Calculated properties

We ran TASK on CaCd2As2 (No. 164) and found that its calculated band gap is 1.51 eV.
When AlBN2 (No. 160) is calculated with HSE03, the calculated band gap is 3.87 eV.
When Lu (P63/mmc) (-2% uniaxial strain along [0001]) is calculated with PBEsol, the calculated band gap is 0.00 eV. In the lab, unstrained Lu (P63/mmc) shows a band gap of 0 eV (a metal, no gap).
When cubic cadmium fluoride ((001)-plane biaxial strain: +2.4%, cell clamped out of plane) is calculated with HSE06@PBE, the calculated band gap is 4.90 eV. In the lab, unstrained CdF2 (Fm-3m) shows a band gap of 8.0 eV (approximate value).
When CdPtF6 (No. 148) is calculated with PBE0@PBE, the calculated band gap is 5.14 eV.
When InAl2N3 (No. 156) is calculated with HSE06@PBE, the calculated band gap is 2.31 eV.
When ε-FeSi (P213) (at 4 GPa) is calculated with PBE0 (remark: doubtful), the calculated band gap is 1.84 eV. In experiments on FeSi (cubic, P213) at ambient pressure, the band gap is 0.06 eV (approximate, below 100 K; gap closes at higher temperature).
When Ga2AlSb3 (No. 119) is calculated with HSE06@PBE, the calculated band gap is 1.02 eV.
When half-Heusler LiInGe (F-43m) is calculated with vdW-DF-cx, the calculated band gap is 0.00 eV.
We ran HSE06 on B1 calcium selenide (biaxial ε_∥ = +2.4%, (001) plane) and found that its calculated band gap is 3.10 eV. When unstrained CaSe (NaCl type, Fm-3m) is measured, the band gap is 3.85 eV (single crystal, 2 K, indirect, X conduction band to Γ valence band).
When rhombohedral Al4C3 (R-3m) (+2.25% uniaxial strain along [0001]) is calculated with HSE06, the calculated band gap is 2.11 eV. Measurements on unstrained Al4C3 (R-3m) find a band gap of 2.0 eV (approximate value).
We ran PBE on Ni3In2S2 (R-3m) and found that its calculated band gap is 0.00 eV.
When AgSn3 (No. 187) is calculated with PBEsol, the calculated band gap is 0.00 eV.
When MgZn2O3 (I4/mmm) is calculated with PBEsol, the calculated band gap is 1.49 eV. As measured, MgZn2O3 (alloy, P63mc) has a band gap of 3.99 eV (film, optical transmission).
When rock-salt calcium sulfide (at a pressure of 2 GPa) is calculated with r2SCAN, the calculated band gap is 2.73 eV. In experiments on CaS (NaCl type, Fm-3m) at ambient pressure, the band gap is 4.43 eV (single crystal, 2 K, indirect, X conduction band to Gamma valence band).
We ran HSE06 on rock-salt lead telluride (No. 225) and found that its calculated band gap is 1.08 eV. Experimentally, PbTe (Fm-3m) has a band gap of 0.29 eV (cubic, 300 K).